Calculated properties

In experiments on W0.5Mo0.5SSe (alloy, P63/mmc), the optical gap is 1.74 eV (nanostructure, UV-Vis absorbance). GLLB-SC gives ordered W0.5Mo0.5SSe (P3m1) (uniaxial [11-20] strain of -1%) a theoretical smallest direct gap of 1.782 eV.